Simulation summary

formula, symmetry, case, functional, volume [Å3/atom], experiment
Ti3Pt, Pm-3n, +3% uniaxial strain along [111], DFT (PBE), 16.2, unstrained Ti3Pt (Pm-3n): volume = 15.91 Å³/atom (diffraction)